DFT results

Q: What does r2SCAN+D4 give for tetragonal LaLuCu2O2Se2 (No. 99)?
A: The V/N is 16.7 A^3/atom.

Task: estimate the r2SCAN+rVV10 result for trigonal Sr2LaFe2RuO9 (No. 164).
Answer: DOS within ~0.4 eV of EF 0.229 states/eV per atom, spin polarisation in the vicinity of the Fermi level -20.06 % and maximum site-projected spin moment 3.612 Bohr magnetons

Task: estimate the HLE17 result for tetragonal HfGeO4 (No. 113).
Answer: electron effective mass 0.52 m_e

Task: estimate the vdW-DF-cx result for hexagonal GeSe2 (No. 186).
Answer: lowest q = 0 optical phonon frequency ν_opt (minus sign if imaginary) 28.83 cm-1

Task: estimate the SevenNet-l3i5 (machine-learned potential) result for tetragonal ordered AgIn0.5Ga0.5 (No. 123) (remark: without LO-TO splitting).
Answer: top zone-centre optical mode 113 cm-1

Task: estimate the DFT (PBEsol) result for rhombohedral Mg2Co3Ga (No. 166) (under biaxial strain of +2% in the (0001) plane) (remark: without LO-TO splitting).
Answer: top zone-centre optical mode 335 cm-1

Task: estimate the DFT (PBEsol) result for 27R-SiC (under biaxial strain of -0.8% in the (0001) plane) (remark: without LO-TO splitting).
Answer: top zone-centre optical mode 949 cm-1
Measurements on unstrained SiC (3-layer polytype, F-43m) find a highest zone-centre phonon of 795 cm⁻¹ (Raman).

Task: estimate the DFT (PBEsol) result for CuAu-I Ga0.5Al0.5As (under 2 GPa pressure).
Answer: unit-cell edge length a 3.979 Å, lattice constant c 5.613 Å, volumetric mass density 4.607 g/cm3, nearest-neighbor distance averaged over all atoms 2.435 Å, shortest As–neighbor distance in the first coordination shell 2.435 Å and longest As bond length in the first coordination shell 2.435 Å

Q: What does PBEsol+D3 give for monoclinic RbKCaSnO4 (No. 10) ((001) biaxial strain, ε∥ = +3%, ε⊥ = 0)?
A: The calculated minimum direct band gap is 1.872 eV.

Q: What does PET-OMat-S (machine-learned potential) give for cubic LaFeF6 (No. 225) (under biaxial strain of -0.8% in the (110) plane)?
A: The V/N is 19.6 A^3/atom.

Task: estimate the DFT (r2SCAN) result for hexagonal CaAuSi2 (No. 194).
Answer: V/N 20.4 A^3/atom

Q: What does HISS give for Rh5PtAu2Zn4 (I4/mmm)?
A: The DOS within ~0.4 eV of EF is 0.472 states/eV per atom and the energy of mixing ΔE_mix (reference states: Pt3AuZn2 and Rh3AuZn2, both in space group P4/mmm) is 3.814 meV per atom.